{"compound": "Ga3Al2P5", "space_group": "C2", "method": "HSE06", "calculated widest gap near the Fermi level [eV]": 2.287, "calculated gap between filled and empty levels [eV]": 2.287}
{"compound": "tetragonal strontium palladium phosphide (SrPd2P4)", "space_group": "I4/mmm, no. 139", "method": "HSE06", "bulk modulus [GPa]": 99}
{"compound": "NiAs-type SnCu", "system": "Pd_{Sn}, 12.5% Pd", "method": "r2SCAN", "lattice constant a [Å]": 4.104, "lattice constant c [Å]": 4.990, "mean distance from the doped site to its 6 nearest neighbours [Å]": 2.662, "change in volume per atom [%]": -2.629}
{"compound": "tetragonal Mn3Fe6PdNi2 intermetallic", "space_group": "P4mm, no. 99", "method": "r2SCAN", "density of states within about 0.4 eV of the Fermi level [states/eV per atom]": 0.637, "spin polarisation near the Fermi level [%]": -52.35, "largest spin moment on one atom [μB]": 3.666}
{"compound": "Ba2SrV3O9", "space_group": "P-3m1", "method": "MACE-MPA-0 (machine-learned potential)", "volume [Å³/atom]": 12.6}
{"compound": "monoclinic Pd7InSb2As2", "space_group": "C2/m, no. 12", "system": "(1 0 0)-oriented surface, 8.1 Å film", "method": "r2SCAN+D3(BJ)-ATM", "surface energy [J/m2]": 1.16}
{"compound": "LiAg3Cd2Ge2Se6Te2", "space_group": "P1", "method": "PET-OMat-S (machine-learned potential)", "transverse speed of sound in a polycrystal [km/s]": 1.630, "elastic Debye temperature [K]": 178.9}
{"compound": "BiSb3SeTe5", "space_group": "Cm", "system": "sheet, 2 layers", "method": "rev-vdW-DF2", "hole mass (harmonic mean over directions) [m_e]": 0.238}
{"compound": "Ti3Se", "space_group": "Cmcm", "system": "(010) surface, 4.7 Å film", "method": "mBEEF", "remark": "doubtful: it includes the strain energy of another functional's geometry", "surface energy [J/m2]": 1.89}
{"compound": "rhombohedral Sc4Au2AgGa intermetallic", "space_group": "R-3m, no. 166", "method": "HSE06", "density of states within about 0.4 eV of the Fermi level [states/eV per atom]": 0.499}
{"compound": "LaScBi2O6", "space_group": "R3", "method": "HSE06", "lattice constant a [Å]": 6.061, "lattice constant c [Å]": 15.10}
{"compound": "monoclinic ordered Ga0.75Al0.25N", "space_group": "Cm, no. 8", "system": "(0 1 0)-oriented surface, 4.7 Å film", "method": "PBEsol", "electron affinity [eV]": 4.12}
{"compound": "tetragonal Ca2LaCu intermetallic", "space_group": "P4mm, no. 99", "system": "(1 1 0)-oriented surface, 10.2 Å film", "method": "HISS+SOC", "density of states within about 0.2 eV of the Fermi level [states/eV per atom]": 0.834}
{"compound": "monoclinic chromium zirconium sulfide (Cr2ZrS4)", "space_group": "C2/m, no. 12", "system": "(0 0 1)-oriented surface, 10.8 Å film", "method": "LDA", "net moment [μB/atom]": 0.84}
{"compound": "rock-salt InP", "space_group": "Fm-3m", "system": "Pt substituting for In, 1 in 16", "method": "rVV10", "density of states within about 0.4 eV of the Fermi level [states/eV per atom]": 0.458}
{"compound": "cubic AuCu4Sn intermetallic", "space_group": "F-43m, no. 216", "system": "neutral v_{Sn}, 24-atom cell, from the pure elements", "method": "optB88-vdW", "remark": "doubtful: it includes the strain energy of another functional's geometry", "defect formation energy [eV]": 0.70}
{"compound": "rhombohedral hafnium niobium molybdenum carbide (Hf2NbMoC4)", "space_group": "R3m, no. 160", "system": "(11-20)-oriented surface, 8.0 Å film", "method": "MS0", "remark": "doubtful: it includes the strain energy of another functional's geometry", "surface energy [J/m2]": 3.09}
{"compound": "SnSe2", "space_group": "C2/m", "experiment": "SnSe2 (trigonal, P-3m1): density = 6.01 g/cm³", "method": "r2SCAN+D3(BJ)", "lattice constant a [Å]": 6.625, "lattice constant b [Å]": 3.829, "lattice constant c [Å]": 18.77, "density [g/cm³]": 5.829, "mean distance to the nearest neighbour [Å]": 2.712, "mean distance from Se to its 3 nearest neighbours [Å]": 2.713}
{"compound": "monoclinic Ca3Cu2Al7 intermetallic", "space_group": "C2/m, no. 12", "system": "Ag_{Cu}, 1 in 6", "method": "r2SCAN", "substitution energy [eV]": 0.23}
{"compound": "tetragonal Ag3CuAl2 intermetallic", "space_group": "P4mm, no. 99", "system": "(1 1 0)-oriented surface, 6.4 Å film", "method": "r2SCAN", "work function [eV]": 4.34}
{"compound": "SiN2", "space_group": "Pa-3", "experiment": "a = 4.437 Å", "method": "HSE06", "lattice constant a [Å]": 4.419, "density [g/cm³]": 4.317, "mean distance to the nearest neighbour [Å]": 1.598, "shortest distance between two atoms [Å]": 1.454}
{"compound": "Ca2Ta2O7", "space_group": "Fd-3m", "system": "Pd substituting for Ca, 1 in 8", "method": "HSE06", "substitution energy [eV]": 6.67}
{"compound": "monoclinic iron silicide (Fe10Si)", "space_group": "C2/m, no. 12", "method": "HSE06", "density of states within about 0.4 eV of the Fermi level [states/eV per atom]": 0.426, "spin polarisation near the Fermi level [%]": -43.95, "largest spin moment on one atom [μB]": 2.970}
{"compound": "hexagonal Mg15Bi intermetallic", "space_group": "P-6m2, no. 187", "system": "neutral v_{Mg} (site 4 of 5), 32-atom cell, Bi-rich", "method": "PBEsol", "defect formation energy [eV]": 0.59}